First-principles data

formula, space group, system, method, result, observed
KI, Cmcm, -, DFT (PBE), ρ 3.11 g cm⁻³; energy relative to competing phases 49 meV/atom; E_coh per atom 2.54 eV per atom, "KI (B1, Fm-3m): density = 3.13 g/cm³; KI (Fm-3m): cohesive energy = 125.1 kcal/mol, or 2.712 eV per atom"
KLiMoO4, "P63, hexagonal", -, an optimally tuned hybrid (PBE-based), tuned SR EXX fraction 28.5 %; Wannier spread Ω of the orbital used for tuning 3.02 Å², -
RbKAuAs, P21/m, -, hybrid DFT (HSE06), theoretical Eg^dir 1.53 eV, -
AlLu3O6, "R3, rhombohedral", -, DFT (r2SCAN), theoretical band gap 4.96 eV, -
C2NV4, "C2/c, monoclinic", treated as non-magnetic, DFT (r2SCAN), average volume per atom 9.8 Å^3/atom, -
BeGeN2, "P-3m1, trigonal", -, r²SCAN+rVV10, bulk modulus 117 GPa, -
BrLiOPb, "Pnma, orthorhombic", gap: HSE06, the Bethe-Salpeter equation (on r²SCAN's bands), BSE binding energy of the lowest singlet exciton 0.424 eV; energy of the first bright exciton relative to the lowest singlet exciton 0.000 meV; total oscillator strength f_tot of the first bright exciton 0.52 per nm³; lowest bright exciton oscillator strength for optimally polarised light 1.6 per nm³; exciton singlet–triplet splitting 276.1 meV, -
F7RbTe, "R3m, rhombohedral", -, DFT (PBE), average volume per atom 28.6 Å^3/atom, -
Rb2Se3, "Cmc21, orthorhombic", "gap: G0W0, wavelength: 480, thickness: 500", r²SCAN+rVV10, theoretical Kane energy at the minimum direct band gap 0.23 eV, -
Cs2Na2Se4Si, "Ibam, orthorhombic", -, r²SCAN+rVV10, heat of formation -1.23 eV per atom, -
F2ORbSc, "I4/mmm, tetragonal", -, DFT (PBE), average volume per atom 15.3 Å^3/atom, -
InPtU, "P63/mmc, hexagonal", -, DFT (PBE), maximum atomic magnetic moment μ_max 2.20 μ_B; μ_0M_s 0.50 T; absolute DOS spin polarization at EF 65 %; energy of the lowest non-ferromagnetic order relative to the ferromagnetic state 8 meV per magnetic atom, "InPtU (Fe2P type, P-62m): saturation moment per atom = 0.0833 μB (polycrystal, 4.2 K, spontaneous moment)"
Cs2F6PbZn, "Fm-3m, cubic", -, PBE0, average volume per atom 18.5 Å^3/atom, -
Sr2RuH6, Fm-3m, -, DFT (PBE), average volume per atom 12.3 Å^3/atom, volume = 12.19 Å³/atom (diffraction)
full-Heusler LuPbPd2, -, -, DFT (r2SCAN), heat of formation -0.72 eV per atom, -
CeNi3Te6, "R-3, rhombohedral", -, DFT (r2SCAN), ρ 6.52 g cm⁻³; energy relative to competing phases 164 meV/atom; E_coh per atom 3.61 eV per atom; density of states at the Fermi level 0.69 per eV per atom, -
BCu2LuS4, "I-42m, tetragonal", -, DFT (r2SCAN), heat of formation -0.90 eV per atom, -
BH4NaO4, "C2, monoclinic", -, DFT (r2SCAN), average volume per atom 7.8 Å^3/atom, BH4NaO4 (P21/c): volume = 8.88 Å³/atom (diffraction)
Ca2RhNbO6, P21/m, -, DFT (r2SCAN), heat of formation -2.66 eV per atom, -
CsSb, "P3121, trigonal", -, HSEsol, theoretical band gap 1.47 eV, CsSb (P212121): band gap = 0.8 eV
Lu2O6S, "C2/c, monoclinic", -, DFT (PBE), net spin moment 0.00 μB/atom, -
AuGe2Pt3Tb2, "P21, monoclinic", treated as non-magnetic, DFT (PBE), average volume per atom 19.1 Å^3/atom, -
Co4O8Rb3, "P-4, tetragonal", -, r²SCAN+U, ρ 3.98 g cm⁻³, -
As8K5Na3Pt4, "Pmm2, orthorhombic", -, r²SCAN+rVV10, theoretical band gap 0.08 eV, -
CuNbOs2Ti4, "P4/mmm, tetragonal", -, DFT (r2SCAN), net spin moment 0.00 μB/atom, -
B2P2Si, "I-4, tetragonal", -, DFT (r2SCAN), average volume per atom 13.1 Å^3/atom, -
BeNbSi, "P4/nmm, tetragonal", -, DFT (r2SCAN), ρ 5.52 g cm⁻³; E_coh per atom 5.35 eV per atom; density of states at the Fermi level 0.426 per eV per atom, -
Fe5HfS8, R-3m, -, DFT (r2SCAN), ρ 4.63 g cm⁻³; energy relative to competing phases 35 meV/atom; E_coh per atom 4.59 eV per atom; density of states at the Fermi level 0.36 per eV per atom, -
Ba2H6LiNa, "P4mm, tetragonal", -, DFT (r2SCAN), theoretical Eg^dir 2.41 eV, -
RhSc2Si2, "C2/m, monoclinic", -, DFT (r2SCAN), heat of formation -1.04 eV per atom, -
RbTlBr2, Amm2, -, r²SCAN+rVV10, average volume per atom 34.7 Å^3/atom, -
Cl2Pd, "Immm, orthorhombic", -, HSE06+D3, heat of formation -0.64 eV per atom, Cl2Pd (phase not stated): formation enthalpy = -171.5 kJ/mol (298 K)